Calculated properties

formula & space group & system & method & remark & result & experimental value \\
\hline
Al3Ga2P5 & I-4m2 & - & PET-OMAD-S (machine-learned potential) & - & ΔH$_{f}$ -0.5 eV/atom & - \\
anatase-type O$_{2}$Zr & - & - & LDA+U & - & volume per atom 14 A^3/atom & O2Zr (P21/c): volume = 11.88 Å³/atom (diffraction) \\
Si$_{6}$Ta$_{2}$W(001) surface & C222 & 6.5 Å slab & r²SCAN & - & density of states within about 0.2 eV of the Fermi energy 0.725 states/eV per atom & - \\
Pb$_{2}$Se$_{2}$SnTe(110) surface & I4/mmm & 12.2 Å slab & GGA-PBEsol & doubtful: it includes the strain energy of another functional's geometry & surface formation energy 0.2 J m⁻² & - \\
BNiPd(100) surface & Pmn2$_{1}$ & 6.1 Å slab & GGA-PBE & - & calculated E$_{g}$ 0.0 eV & - \\
HfN$_{4}$Zr$_{2}$ & Imma & - & WC & doubtful: it includes the strain energy of another functional's geometry & excess enthalpy over a mechanical mixture of Fd-3m Hf$_{3}$N$_{4}$ and Fd-3m Zr$_{3}$N$_{4}$ -3.875 meV/atom & - \\
Al$_{2}$GaInO$_{6}$ & R3 & - & GW (G0W0 from PBE) & - & calculated E$_{g}$ 4.8 eV & - \\
Ag$_{6}$MgZn & P4/mmm & Al$_{Mg}$ center, substituted fraction x = 1/4 & GGA-PBEsol & - & substitutional energy 0.2 eV & - \\
C$_{2}$SiSn & P-4m2 & - & LDA & - & excess enthalpy over a mechanical mixture of F-43m SiC and F-43m SnC 92.58 meV/atom & - \\
C$_{2}$NTaZr$_{2}$ & I4/mmm & Ti$_{Zr}$ center, substituted fraction x = 1/10 & GGA-PBEsol & - & substitutional energy 0.2 eV & - \\
O$_{4}$Pd$_{3}$Sr & Pm-3n & Sr$_{Pd}^{0}$ center, 32 atoms per supercell & vdW-DF-cx & - & density of states within about 0.4 eV of the Fermi energy 0.203 states/eV per atom & - \\
In4NP2As & R3m & - & GGA-PBE & - & cell parameter a 4.094 angstrom; cell length c 40.47 angstrom & - \\
cubic AlP(110) surface & - & 9.7 Å slab & GGA-PBE & - & electron affinity 4.7 eV & - \\
PbSnSSe & R3m & (11-20) surface, 10.5 Å film & HSE & - & electron affinity 3.8 eV & - \\
N$_{2}$ScY & Cm & Y$_{Sc}^{0}$ center (site 1 of 3), 36 atoms per supercell, pure elements as reference & RPBE & doubtful: it includes the strain energy of another functional's geometry & formation enthalpy 0.8 eV & - \\
alpha-PbO2-type O$_{2}$Sn(001) surface & - & 5.2 Å slab & GGA-PBEsol & - & VBM depth below vacuum 7.4 eV & O2Sn (P42/mnm): ionisation energy = 8.6 eV \\
CdS$_{4}$Zn$_{3}$ & P3m1 & In$_{Cd}$ center, substituted fraction x = 1/4 & GGA-PBE & doubtful: the moment doesn't fit the electron count, so bands are partly filled on this k-mesh & M$_{tot}$ per cell 0.559 μ_B; largest atomic spin magnetic moment 0.088 μ_B & - \\
GeSiSn$_{2}$(11-20) surface & R3m & hydrogen-terminated film, 4.3 Å thick & GGA-PBEsol & - & electron affinity 3.2 eV & - \\
NiP$_{3}$Si$_{2}$ & - & thin film exposing the (010) face, around 11 Å in thickness, indices relative to the ordered structure's axes & LDA & - & workfunction 5.7 eV & - \\
BaO$_{6}$SrTi$_{2}$ & P4mm & V$_{Ti}^{0}$ center (site 1 of 2), 30 atoms per supercell & GGA-PBEsol & - & average outward breathing displacement of the defect's nearest neighbours 0.115 angstrom; maximum host-atom displacement 0.168 angstrom & - \\
Al$_{2}$NP & P3m1 & Ga$_{Al}$ center (3-fold site), substituted fraction x = 1/18 & GGA-PBE & - & calculated ε(lowest unoccupied) − ε(highest occupied) 0.000 eV; calculated largest gap near E$_{F}$ 0.340 eV & - \\
GeSb$_{2}$Te$_{4}$ & R3m & two-dimensional crystal, 1-layer & rVV10 & doubtful & VBM depth below vacuum 4.7 eV & - \\
Cr$_{5}$W$_{2}$ & C2/m & - & GGA-PBEsol & - & min. internuclear distance 2.427 angstrom & - \\
O$_{4}$SiSn(100) surface & Pmn2$_{1}$ & 4.5 Å slab & GGA-PBE & doubtful: the gap is so narrow that the bands may be crossed or inverted & calculated E$_{g}$ 0.0 eV & - \\
CaMnO$_{3}$(100) surface & Pnma & 5.4 Å slab & r²SCAN & not the ground state; doubtful: it includes the strain energy of another functional's geometry & surface formation energy 1.2 J m⁻² & - \\
VCo2Al & Fm-3m & (110) surface, 6.0 Å film & WC & - & density of states within about 0.2 eV of the Fermi energy 0.961 states/eV per atom; spin polarization near the Fermi level 1.90 %; largest atomic spin magnetic moment 0.224 μ_B & - \\
AuCoAs2 & P-3m1 & (10-10) surface, 13.3 Å film & GGA-PBE & - & density of states within about 0.2 eV of the Fermi energy 0.597 states/eV per atom & - \\
Hf2ZrC3 & P-3m1 & Cl substituting for C (next to 3 Hf and 3 Zr), 1 in 12 & r²SCAN & - & density of states within about 0.4 eV of the Fermi energy 0.166 states/eV per atom & - \\
alpha-BrNZr & - & two-dimensional crystal, thickness of 3 layers & r²SCAN+D3(BJ) & - & electron affinity 4.5 eV & - \\
half-Heusler IrMnSb & - & Ir$_{Mn}^{0}$ center, 24 atoms per supercell & RPBE & - & density of states within about 0.4 eV of the Fermi energy 0.481 states/eV per atom; spin polarization near the Fermi level 40.66 %; M$_{tot}$ per cell 24.6 μ_B; largest atomic spin magnetic moment 3.474 μ_B & - \\
AlN$_{5}$Sc$_{4}$ & C2/m & V$_{Sc}^{0}$ center (site 1 of 2), 30 atoms per supercell & GGA-PBE & doubtful: the moment doesn't fit the electron count, so bands are partly filled on this k-mesh & M$_{tot}$ per cell 0.691 μ_B; largest atomic spin magnetic moment 0.153 μ_B & - \\
C$_{5}$Ti$_{3}$W$_{3}$ & Cm & Ti-site vanadium (site 1 of 2), substituted fraction x = 1/9 & r²SCAN & - & density of states within about 0.4 eV of the Fermi energy 0.360 states/eV per atom & - \\